Computed values

According to strained cells' levels (r²SCAN, without spin-orbit coupling), CuPt-ordered Ga0.5Al0.5As has a deformation potential constant for holes of 3.0 eV.
According to HSE06, BaHCl in P4/nmm has an average volume per atom of 23.4 A^3/atom. Experiment gives it a volume of 23.29 Å³/atom (diffraction).
At the r2SCAN level, CdGa4As4S in R3m (temperature: 300) shows a r2SCAN Boltzmann-transport lattice thermal conductivity κl along the best-conducting direction at room temperature of 19.30 W/mK, a lattice contribution to the thermal conductivity at room temperature (directional average, single isotope per element, r2SCAN + BTE) of 16.40 W/mK, a Γ_4ph/Γ_total of heat-carrying phonons at room temperature (r2SCAN, BTE) of 12.0 %, a r2SCAN BTE mean free path Λ50 at 50% thermal conductivity accumulation at room temperature of 93.2 nm, a r2SCAN phonon thermal conductivity in the a direction at room temperature from Boltzmann transport theory of 19.30 W/mK and a κL along b at room temperature (r2SCAN, phonon BTE) of 19.30 W/mK.
According to r2SCAN, Ba3TiO5(100) in I4/mcm has a surface energy γ of 0.68 J m⁻².
At the r2SCAN level, the (121) surface of HgCd4Te5 in I-4 shows a surface energy γ of 0.33 J m⁻².
According to AMSET without the carriers' screening of phonons (r²SCAN's bands fitted to HSE06's, with spin-orbit coupling), Ca2BiO2(AsO4) in Cmc2_1 has a relative contribution of polar optical phonons to electron scattering in the pure crystal at 600 K of 96 %, a thermoelectric power factor (PF) anisotropy ratio, best/worst axis, with electron doping optimised for the best axis (AMSET, T = 600 K) of 19.5, a (S²σ)_max along the best-performing axis (n-type, T = 600 K, AMSET) of 6.0 μW/(cm K²), an electrical conductivity at an electron concentration of 10¹⁹ cm⁻³ and 600 K (AMSET) of 4 S/cm and an AMSET-calculated mobility at 600 K for an electron concentration of 10¹⁹ cm⁻³ of 2 cm²/(V s).
According to r2SCAN, MnSe in P63mc has a largest atomic magnetic moment of 4.26 μ_B, a saturation magnetization of 0.00 T and an energy of the lowest non-ferromagnetic order relative to the ferromagnetic state of -122 meV per magnetic atom.
According to r2SCAN, zinc blende gallium mononitride has a D_calc of 6.09 g/cm3, an energy above the convex hull of competing phases of 7 meV atom⁻¹ and an E_coh per atom of 4.43 eV atom⁻¹. As measured, GaN (F-43m) has a density of 6.08 g/cm³ (zincblende). As measured, GaN (wurtzite, P63mc) has a cohesive energy of 4.64 eV per atom.
At the r2SCAN level, the (01-12) surface of CaSnO3 in R-3 shows a surface energy γ of 1.14 J m⁻².
According to r2SCAN, Ni9SiSb2 in R-3m has an Ep,mid/Ep,max of the three principal plasma energies of 0.72, a flat-surface solar absorptance of 39 %, a visible light transmittance of a film 10 nm thick of 27.7 %, a −ε′/ε″ (555 nm) of 0.41, a R at 555 nm of 58 % and a polarization contrast in reflectance at 555 nm of 3 points.
According to r2SCAN, Ta5Re3(104) in P4/mmm has a surface energy γ of 3.21 J m⁻².
According to r²SCAN+rVV10, sodium hexabromorhenate(IV) (Na2ReBr6) in R-3 has a formation enthalpy of -1.05 eV atom⁻¹.
According to r2SCAN, Sc5Tl4 in P6_3/mcm has a D_calc of 8.24 g/cm3, an energy above the convex hull of competing phases of 2 meV atom⁻¹, an E_coh per atom of 3.53 eV atom⁻¹ and a DOS at the Fermi level of 0.65 per eV per atom.
At the DD-r²SCANH with spin-orbit coupling level, Cu2BeGeSe4 in I-4 shows a difference between the lowest direct and fundamental band gaps (E_dir − Eg) in DD-r2SCANH of 0.06 eV.
According to G0W0@r²SCAN, Th5SiS4 in Immm has a G0W0 electron lifetime at 2 eV of 8.0 fs, a mean free path for inelastic scattering of 2 eV electrons at the G0W0 level of 0.9 nm, a mean free path for inelastic scattering of 5 eV electrons at the G0W0 level of 0.3 nm, a G0W0 hole lifetime at 2 eV of 5.5 fs and a G0W0 hole inelastic mean free path at 2 eV of 1.37 nm.
At the r²SCAN+U level, CuFeV4O12 in C2 shows a shear modulus of elasticity of 29 GPa and a Young's modulus of 76 GPa.
At the derived from AMSET without the carriers' screening of phonons (r²SCAN's bands fitted to HSE06's, with spin-orbit coupling), and from the phonons' Boltzmann equation (r²SCAN+rVV10) level, Mg3HgTe4 in P-43m shows a p-type zT_max at 600 K with κ_lat extrapolated from 300 K of 0.378.
At the the bands' velocities (r²SCAN, with PBEsol's spin-orbit correction) level, Sc4SnN3 in P6_3/mmc shows an unscreened free-carrier plasma energy (r2SCAN meta-GGA, any SOC correction included) of 3.37 eV.
According to Boltzmann equation in PET-MAD, on a structure that the potential relaxed and DFT didn't, ordered Cd0.25Zn0.75Se in P-43m (temperature: 300) has a coherence fraction κC/κL at room temperature (MLIP, BTE) of 1.74 %, a relative contribution of four-phonon processes to the scattering of heat-carrying modes at room temperature, from the Boltzmann transport equation with a machine-learned potential of 17.4 %, a Λ50 at room temperature (phonon BTE, MLIP) of 104.2 nm, a BTE-calculated a-axis lattice thermal conductivity κL at room temperature using a machine learning potential (MLP) of 8.59 W/mK, a b-axis lattice thermal conductivity at room temperature (machine-learned interatomic potential, phonon BTE) of 8.59 W/mK and a MLIP-based BTE lattice thermal conductivity along c at room temperature of 8.59 W/mK.
According to r2SCAN, the (01-12) surface plane of cadmium carbodiimide (CdCN2) in R-3m has a surface energy γ of 0.41 J m⁻².
At the r2SCAN level, the (001) surface of Sr2La2MgZr3O12 in P1 shows a surface energy γ of 1.26 J m⁻².
At the r2SCAN level, La2Al17 in R-3m shows a D_calc of 3.50 g/cm3, an energy above the convex hull of competing phases of 23 meV atom⁻¹, an E_coh per atom of 3.81 eV atom⁻¹ and a DOS at the Fermi level of 0.49 per eV per atom.
According to r2SCAN, Li2Cd5O5(106) in Amm2 has a surface energy γ of 0.94 J m⁻².
According to Boltzmann equation in the hybrid HSE06, Bi2FeGaO6 in P1 has a relative coherence contribution to the lattice thermal conductivity at room temperature (BTE, HSE06) of 19.78 % and a mean relative phonon linewidth at room temperature (HSE06) of 5.2 %.